Simulation summary

- rhombohedral KAg2AlF6 (potassium silver aluminum fluoride) (R-3, #148), point defect Ca_K, 1 in every 4 substituted: DFT-HSE06 calculated max. energy gap near EF 3.888 eV, calculated ε(lowest unoccupied) − ε(highest occupied) 0.000 eV
- Cs2InCl5 (I4mm), Tl substituting for In, 1 in 4: r2SCAN+D4 calculated max. energy gap near EF 3.075 eV, calculated ε(lowest unoccupied) − ε(highest occupied) 3.075 eV
- monoclinic KMgAuSe2 (potassium magnesium gold selenide) (P2/c, #13), neutral point defect O_i, supercell of 30 atoms: DFT-HSE06 calculated max. energy gap near EF 2.967 eV, calculated ε(lowest unoccupied) − ε(highest occupied) 2.967 eV
- rhombohedral Ca3CoMnO6 (calcium cobalt manganese oxide) (R-3c, #167), neutral point defect Vac_Co, supercell of 44 atoms: DFT-r2SCAN (remark: doubtful: the run may have ended in a false, metastable or unconverged electronic or spin state) calculated max. energy gap near EF 1.279 eV, calculated ε(lowest unoccupied) − ε(highest occupied) 0.000 eV; vs expt.: Ca3CoMnO6 (R-3c): band gap 1.73 eV (film, UV-visible absorption)
- antiferrodistortive STO, point defect Ce_Ti, 1 in every 8 substituted: PBE0 calculated max. energy gap near EF 4.228 eV, calculated ε(lowest unoccupied) − ε(highest occupied) 4.228 eV; vs expt.: undoped SrTiO3 (perovskite, I4/mcm): band gap 3.22 eV (single crystal, 8 K, photoluminescence)
- trigonal ordered SnS0.8Se1.2 (P3m1, #156), point defect In_Sn (site 4 of 5), 1 in every 15 substituted: HSE06+D3(BJ) calculated max. energy gap near EF 1.118 eV, calculated ε(lowest unoccupied) − ε(highest occupied) 0.000 eV; vs expt.: undoped SnS0.8Se1.2 (alloy, P-3m1): optical gap 1.53 eV (300 K, piezoreflectance)
- ZnCN2 (C2), As substituting for N, 1 in 16: DFT-HSE06 calculated max. energy gap near EF 3.822 eV, calculated ε(lowest unoccupied) − ε(highest occupied) 3.822 eV; vs expt.: undoped ZnCN2 (I-42d): band gap 4.32 eV (indirect gap)
- BaTeI (C2/m): DD-r2SCANH calculated max. energy gap near EF 2.477 eV, calculated ε(lowest unoccupied) − ε(highest occupied) 2.477 eV
- monoclinic ordered Sn0.2Ge0.8Se0.6Te0.4 (Cm, #8): PBE0 calculated max. energy gap near EF 1.092 eV, calculated ε(lowest unoccupied) − ε(highest occupied) 1.092 eV
- delafossite cuprous aluminate (R-3m, #166): HSEsol calculated max. energy gap near EF 3.559 eV, calculated ε(lowest unoccupied) − ε(highest occupied) 3.559 eV
- Na2LaSbTe4 (P2/m), S substituting for Te (next to 1 La, 3 Na and 2 Sb), 1 in 16: RS-DDH calculated max. energy gap near EF 1.303 eV, calculated ε(lowest unoccupied) − ε(highest occupied) 1.303 eV
- orthorhombic ordered In0.75Al0.25As0.5Sb0.5 (Pmm2, #25), point defect Se_As (next to 4 In), 1 in every 8 substituted: DFT-HSE06 calculated max. energy gap near EF 0.314 eV, calculated ε(lowest unoccupied) − ε(highest occupied) 0.000 eV
- rhombohedral SnSb2Te4 (R-3m, #166), point defect Se_Te (3-fold site), 1 in every 16 substituted: DFT-HSE06 calculated max. energy gap near EF 0.565 eV, calculated ε(lowest unoccupied) − ε(highest occupied) 0.565 eV
- orthorhombic MgScAlO4 (magnesium scandium aluminum oxide) (Imma, #74): DFT-HSE06 calculated max. energy gap near EF 5.540 eV, calculated ε(lowest unoccupied) − ε(highest occupied) 5.540 eV
- monoclinic Si6CGe5 (C2, #5): DFT-HSE06 calculated max. energy gap near EF 0.694 eV, calculated ε(lowest unoccupied) − ε(highest occupied) 0.694 eV
- cubic HfNH (F-43m, #216): mBJ calculated max. energy gap near EF 3.340 eV, calculated ε(lowest unoccupied) − ε(highest occupied) 3.340 eV
- orthorhombic ordered InP0.75As0.25 (Pmm2, #25): evGW0@r2SCAN calculated max. energy gap near EF 0.841 eV, calculated ε(lowest unoccupied) − ε(highest occupied) 0.841 eV
- monoclinic Cd3Ga2HfO8 (cadmium gallium hafnium oxide) (Cm, #8), neutral point defect Hf_Cd (site 3 of 3), supercell of 28 atoms: GW (G0W0@r2SCAN) calculated max. energy gap near EF 1.315 eV, calculated ε(lowest unoccupied) − ε(highest occupied) 1.181 eV
- MoBr4 (C2/m), neutral Br vacancy (site 1 of 3), 30-atom cell: DFT-HSE06 calculated max. energy gap near EF 0.279 eV, calculated ε(lowest unoccupied) − ε(highest occupied) 0.197 eV, total spin magnetic moment of the cell 9 μ_B, largest on-site spin moment 2.163 μ_B
- trigonal CdGeTeO6 (P312, #149), neutral point defect Cd_i, supercell of 27 atoms: DFT-HSE06 calculated max. energy gap near EF 1.830 eV, calculated ε(lowest unoccupied) − ε(highest occupied) 1.598 eV
- HfO2 (Pca21), Pb substituting for Hf, 6.25% Pb: DFT-HSE06 calculated max. energy gap near EF 4.123 eV, calculated ε(lowest unoccupied) − ε(highest occupied) 4.123 eV; vs expt.: undoped HfO2 (phase not stated): band gap 5.6 eV
- Hf2ZrNi4Sb4 (I-42m), neutral Sb-on-Hf antisite, 33-atom cell: DFT-HSE06 calculated max. energy gap near EF 0.451 eV, calculated ε(lowest unoccupied) − ε(highest occupied) 0.000 eV
- tetragonal tungsten(VI) oxide (P4/ncc, #130): DSH calculated max. energy gap near EF 3.013 eV, calculated ε(lowest unoccupied) − ε(highest occupied) 3.013 eV; vs expt.: WO3 (phase not stated): band gap 2.8 eV (orthorhombic)
- triclinic CaTl2Br4 (calcium thallium bromide) (P-1, #2), neutral point defect Vac_Tl, supercell of 35 atoms: DFT-r2SCAN calculated max. energy gap near EF 3.755 eV, calculated ε(lowest unoccupied) − ε(highest occupied) 0.000 eV